First-principles data

crystal	space group	case	observed	method	remark	theoretical band gap [eV]
tetragonal palladium sulfide	#131	on the lattice of PtS	unstrained PdS (P42/m): band gap = 1.6 eV	HSE06	-	1.03
tetragonal MoTiC	#119	-1% biaxial strain in the (001) plane	-	PBE	-	0.00
2H-tin disulfide	#164	-	band gap = 2.25 eV (2H polytype, hexagonal layered, single crystal, 300 K, FTIR optical absorption)	HSE06	-	2.12
rhombohedral ordered OsGe0.25Si0.75	#146	+3% biaxial strain in the (11-20) plane, other dimensions held	-	HSE06@PBE	-	0.84
rhombohedral LuAP	#161	+1.6% biaxial strain in the (0001) plane	-	HSE06@PBE	-	6.68
monoclinic Al2GaIn3N6	#8	-1.2% biaxial strain in the (001) plane	-	r2SCAN	-	1.30
hexagonal lithium antimonide	#194	at 3 GPa	Li3Sb (hexagonal, P63/mmc): band gap = 1.0 eV (n-type photocathode)	GW (G₀W₀@PBE)	-	0.94
rhombohedral yttrium orthoaluminate	#167	+3% biaxial strain in the (0001) plane	-	r2SCAN	-	5.16
orthorhombic Ga2MnHf	#65	on the lattice of TiMnGa2	-	PBE	-	0.00
hexagonal CuIr	#187	on the lattice of CoCu	-	r2SCAN	-	0.00
trigonal Al2ScInN4	#156	on the lattice of InGaAl2N4	-	HSE06	-	2.85
tetragonal potassium tetrachloropalladate	#123	+0.75% biaxial strain in the (001) plane	unstrained K2PdCl4 (P4/mmm): optical gap = 1.83 eV (single crystal, 8 K, optical absorption)	LDA	-	1.33
trigonal MoWS2Te2	#156	+3% biaxial strain in the (0001) plane	-	LDA	-	0.22
KMnP	P4/nmm	-3% biaxial strain in the (001) plane	-	PBE	not the ground state	0.00
orthorhombic Nb2Ta2AsP3	#25	-	-	LDA (VWN)	-	0.00
CdCl2	R-3m	-	band gap = 6.4 eV (single crystal, near-normal-incidence reflectance)	LDA (VWN)	-	3.09
rhombohedral NbAlCr2Te6	#146	-	-	LAK	-	0.00
tetragonal potassium triiodide	#139	-	-	r2SCAN+D4	-	0.00
tetragonal WRuO5	#107	+2.25% shear strain between [100] and [001]	-	HSE06	-	0.00
Hf4Co7Ge6	Im-3m	on the lattice of Ti4Co7Ge6	-	PBEsol	-	0.00
alpha-Si3N4	P31c	-0.5% biaxial strain in the (0001) plane	unstrained Si3N4 (P31c): optical gap = 5.6 eV (powder, diffuse reflectance edge)	PBEsol	-	4.64
SnGe3Si8	P3m1	+1.2% biaxial strain in the (0001) plane	-	PBE	-	0.00
In2GaAlN4	Cm	+2% biaxial strain in the (001) plane, other dimensions held	-	WC	-	0.56
rhombohedral RuCrCl6	#146	-	-	LDA	-	0.00